Simulation summary

Task: estimate the EAM (force field) result for orthorhombic PdPb4 [#68] (under uniaxial strain of +1% in the [010] direction).
Answer: volume 29.0 Å³/atom

Measurements on Cu3N (Pm-3m) find a volume of 13.87 Å³/atom (diffraction).
Q: What does r2SCAN give for anti-ReO3 Cu3N?
A: The volume is 13.7 Å³/atom.